Within r2SCAN+U, SrMg6Al6Ti2O20 [R-3] is found to have a formation energy of -3.2 eV per atom.
Within r2SCAN meta-GGA, Va_Zn[0] in BeS₂Zn [Pna2₁, no. 33] (Zn-rich) is found to have a formation energy of 4.8 eV.
B₂GeOs₅Ta₂ [P4/mbm, no. 127] was studied in DFT (PBEsol), where its density equals 18.17 g/cm³, its energy above competing phases equals -4 meV/atom and its states at Fermi level equals 0.36 per eV per atom.
Within r2SCAN meta-GGA, C₉Na₂Nb₂Ta₇ [I4/mmm, no. 139] is found to have a formation energy of -0.6 eV per atom.
The (001) surface of H₄S₂Ta₅ [I4/mmm, no. 139] was studied in r2SCAN meta-GGA, where its work function equals 3.8 eV.
Within r2SCAN with the RPA's correction, a neutral Si vacancy in B20 CoSi [P213] is found to have an energy of a vacancy of the most electronegative element with the RPA's correction of 1.85 eV.
Measurements on PbSnO3 (Fd-3m) find a band gap of 2.8 eV (powder, UV-vis diffuse reflectance). PbSnO3 [Ima2] was studied in r2SCAN meta-GGA, where its theoretical least direct gap equals 2.68 eV.
O₄₇PdSb₃₂ [P1, no. 1] was studied in r2SCANh, where its theoretical band gap equals 2.4 eV.
Within r2SCAN meta-GGA, the (011) surface of Ba3Sr6Mg6Cu6As4P8 [C2/m] is found to have a surface energy of 0.8 J/m².
Pd22Se3 [C222] was studied in r2SCAN meta-GGA, where its formation energy equals -0.1 eV per atom.
Within DD-RSH-CAM with spin-orbit coupling, HfO₄Zr [P2₁, no. 4] is found to have a theoretical excess of the least direct gap over the band gap by DD-RSH-CAM of 0.17 eV.
Within r2SCAN+rVV10, the (001) surface of AgKSnTe₂ [Pnma, no. 62] is found to have a surface energy of 0.3 J/m².
HfMg₂N₄Ti [C2, no. 5] was studied in r2SCAN+rVV10, where its density equals 6.54 g/cm³, its energy above competing phases equals 25 meV/atom and its cohesive energy equals 5.96 eV/atom.
Ba₃F₈K₂ [P3̄m1, no. 164] was studied in r2SCAN+rVV10, where its magnetic moment equals 0.0 μB per atom.
Measurements on GeN2Zn (Pna21) find a volume of 11.40 Å³/atom (diffraction). Within r2SCAN meta-GGA, GeN₂Zn [I4̄2d, no. 122] is found to have a volume of 11 Å³ per atom.
The (101) surface of Th2RhCu2 [Cmcm] was studied in DFT (PBEsol), where its work function equals 3.5 eV.